1. SrMn₂As₂ (P3̄m1, No. 164), -1% biaxial strain in the (0001) plane: DFT-r2SCAN (remark: not the ground state) DOS within ~0.2 eV of E_F 0.792 states/eV per atom, spin polarization ratio near the Fermi energy -35.78 %, maximum local spin moment 3.160 μ_B [experiment: unstrained SrMn2As2 (trigonal CaAl2Si2-type, P-3m1): ordered moment 3.6 μB (for Mn, neutron diffraction)]
2. W2GeSi3 (Amm2), -1.5% biaxial strain in the (100) plane: DFT-PBEsol DOS within ~0.2 eV of E_F 0.097 states/eV per atom, strain energy per atom 12.07 meV/atom, mean in-plane stress σ_∥ (positive = tensile) -9.283 GPa
3. Ga₃NPAs (P3m1, No. 156): DFT (LDA) DOS within ~0.2 eV of E_F 0.085 states/eV per atom
4. MnP-type FeAs (Pnma, No. 62), at 20 GPa: DFT-PBE (remark: doubtful) DOS within ~0.2 eV of E_F 0.264 states/eV per atom
5. Nb₄BCO₂ (P3̄m1, No. 164): DFT-PBEsol DOS within ~0.2 eV of E_F 0.337 states/eV per atom
6. Al₂Ga₃N₃Sb₂ (R3m, No. 160): rev-vdW-DF2 (remark: doubtful) DOS within ~0.2 eV of E_F 0.205 states/eV per atom
7. Co₂PtNi (Cmmm, No. 65): DFT-PBE DOS within ~0.2 eV of E_F 1.060 states/eV per atom, ⟨v_F⟩ 3.293 10⁵ m/s, spin polarization ratio near the Fermi energy -67.80 %, maximum local spin moment 1.730 μ_B
8. Pb3Si5 (Amm2), +3.6% shear strain between [001] and [010]: DFT-PBEsol DOS within ~0.2 eV of E_F 0.269 states/eV per atom, strain energy per atom 1.884 meV/atom, shearing stress (τ) 0.694 GPa
9. ZrVO₄ (P3̄m1, No. 164): DFT (LDA) DOS within ~0.2 eV of E_F 0.463 states/eV per atom, spin polarization ratio near the Fermi energy 99.93 %, maximum local spin moment 0.901 μ_B
10. HfZrN₂ (C2/m, No. 12), +3.6% shear strain between [100] and [010]: DFT-PBE DOS within ~0.2 eV of E_F 0.252 states/eV per atom, strain energy per atom 6.323 meV/atom, shearing stress (τ) 4.740 GPa
11. CuGe₂ZrO₅ (P3m1, No. 156): rev-vdW-DF2 DOS within ~0.2 eV of E_F 0.229 states/eV per atom
12. Fe3Co2Mn (P-3m1): vdW-DF2 DOS within ~0.2 eV of E_F 0.868 states/eV per atom, spin polarization ratio near the Fermi energy 29.44 %, maximum local spin moment 2.661 μ_B